DFT results

Q: What does PBEsol give for hexagonal LaCl3 [P63/m] (-2.4% biaxial strain in the (0001) plane, other dimensions held) (remark: without LO-TO splitting)?
A: The ω_max(Γ) is 265 1/cm.
Experimentally, unstrained LaCl3 (P63/m) has a highest zone-centre phonon of 217 cm⁻¹ (Raman scattering).

Q: What does SevenNet-l3i5 (machine-learned potential) give for Ni2Al5 [P63/mmc] (remark: without LO-TO splitting)?
A: The ω_max(Γ) is 431 1/cm.

Task: estimate the PET-OMat-S (machine-learned potential) result for ZrTaNb4N6 [P3m1] (remark: without LO-TO splitting).
Answer: ω_max(Γ) 543 1/cm

Q: What does GFN1-xTB (tight binding) give for alpha-Ti [P63/mmc] (+2.25% uniaxial strain along [0001]) (remark: without LO-TO splitting)?
A: The ω_max(Γ) is 296 1/cm.

Q: What does vdW-DF2 give for cubic SnP (-1.5% uniaxial strain along [001]) (remark: without LO-TO splitting)?
A: The ω_max(Γ) is 73 1/cm.

Q: What does r2SCAN give for RbAu3Se2 [P-3m1] (remark: without LO-TO splitting)?
A: The ω_max(Γ) is 242 1/cm.

Q: What does PBEsol give for LiNa2CuSe2 [P-6m2] (+1% biaxial strain in the (0001) plane, other dimensions held) (remark: without LO-TO splitting)?
A: The ω_max(Γ) is 444 1/cm.

Q: What does PBEsol give for Ca3SeTe2 [P-6m2] (remark: without LO-TO splitting)?
A: The ω_max(Γ) is 255 1/cm.

Q: What does PBE give for a sheet of MoTe2 (+1.2% uniaxial strain along a shortest lattice vector) (remark: without LO-TO splitting)?
A: The ω_max(Γ) is 276 1/cm.

Task: estimate the PBEsol result for YScAlN3 [I4mm] (remark: without LO-TO splitting).
Answer: ω_max(Γ) 751 1/cm

Task: estimate the Tersoff (force field) result for GeSi3 [Pmn21] (+0.75% biaxial strain in the (001) plane) (remark: without LO-TO splitting).
Answer: ω_max(Γ) 520 1/cm
Experiment gives Si0.75Ge0.25 (diamond-type random alloy, Fd-3m) a highest zone-centre phonon of 502 cm⁻¹ (film, 300 K, Raman scattering).

Task: estimate the PET-OMat-S (machine-learned potential) result for TiHfCN [P3m1] (remark: without LO-TO splitting).
Answer: ω_max(Γ) 631 1/cm

Task: estimate the PET-MAD-S 1.6 (machine-learned potential) result for BaLaAu10 [Pmmm] (remark: without LO-TO splitting).
Answer: ω_max(Γ) 146 1/cm

Q: What does PET-OMAD-S (machine-learned potential) give for wurtzite InAs (remark: without LO-TO splitting)?
A: The ω_max(Γ) is 209 1/cm.
As measured, InAs (P63mc) has a highest zone-centre phonon of 217.2 cm⁻¹ (nanostructure, 78 K, Raman scattering).

Task: estimate the PBE+D3(BJ) result for 2H-WSe2 (+0.8% biaxial strain in the (0001) plane) (remark: without LO-TO splitting).
Answer: ω_max(Γ) 303 1/cm
Experimentally, unstrained WSe2 (P63/mmc) has a highest zone-centre phonon of 310 cm⁻¹ (resonant Raman scattering).

Q: What does PBE give for HfSn3S8 [R-3m] (remark: without LO-TO splitting)?
A: The ω_max(Γ) is 321 1/cm.

Task: estimate the PBEsol result for RePt2Ni [P4/mmm] (remark: without LO-TO splitting).
Answer: ω_max(Γ) 192 1/cm

Q: What does GFN1-xTB (tight binding) give for PbGe7 [P3m1] (remark: without LO-TO splitting)?
A: The ω_max(Γ) is 224 1/cm.

Task: estimate the PBEsol result for rock-salt TiN [Fm-3m] (+1.5% biaxial strain in the (001) plane) (remark: without LO-TO splitting).
Answer: ω_max(Γ) 550 1/cm

Task: estimate the MACE-MPA-0 (machine-learned potential) result for Cd2Mn2O7 [Fd-3m] (remark: without LO-TO splitting).
Answer: ω_max(Γ) 567 1/cm

Q: What does MACE-MPA-0 (machine-learned potential) give for YIn3N4 [Cmmm] (remark: without LO-TO splitting)?
A: The ω_max(Γ) is 511 1/cm.

Task: estimate the r2SCAN result for hcp Rh [P6_3/mmc] (remark: without LO-TO splitting).
Answer: ω_max(Γ) 244 1/cm

Q: What does GFN1-xTB (tight binding) give for InGa2BAs4 [P3m1] (remark: without LO-TO splitting)?
A: The ω_max(Γ) is 587 1/cm.

Q: What does PBEsol give for layered LiCoO2 [R-3m] (remark: without LO-TO splitting)?
A: The ω_max(Γ) is 586 1/cm.
When LiCoO2 (R-3m) is measured, the highest zone-centre phonon is 595 cm⁻¹ (rhombohedral layered, Raman spectroscopy).

Q: What does r2SCAN give for CaAl2Si2 [P-3m1] (+3% biaxial strain in the (0001) plane, other dimensions held) (remark: without LO-TO splitting)?
A: The ω_max(Γ) is 348 1/cm.

Q: What does PBE+D3(BJ) give for ZnSnO2 [P4mm] (at 2 GPa) (remark: without LO-TO splitting)?
A: The ω_max(Γ) is 524 1/cm.

Task: estimate the MACE-MPA-0 (machine-learned potential) result for atokite (Pd3Sn) (remark: without LO-TO splitting).
Answer: ω_max(Γ) 189 1/cm

Q: What does PBEsol give for cubic V3Si (+1% biaxial strain in the (111) plane) (remark: without LO-TO splitting)?
A: The ω_max(Γ) is 350 1/cm.

Task: estimate the optB88-vdW result for CuAu-ordered Ga2AsSb (remark: without LO-TO splitting).
Answer: ω_max(Γ) 231 1/cm

Task: estimate the MACE-MPA-0 (machine-learned potential) result for Pb2HfTiO6 [P4mm] (remark: without LO-TO splitting).
Answer: ω_max(Γ) 720 1/cm

Q: What does SevenNet-l3i5 (machine-learned potential) give for MgZn3SnO6 [R3m] (remark: without LO-TO splitting)?
A: The ω_max(Γ) is 541 1/cm.

Q: What does PET-MAD-S 1.6 (machine-learned potential) give for YSc3GaN5 [R3m] (remark: without LO-TO splitting)?
A: The ω_max(Γ) is 671 1/cm.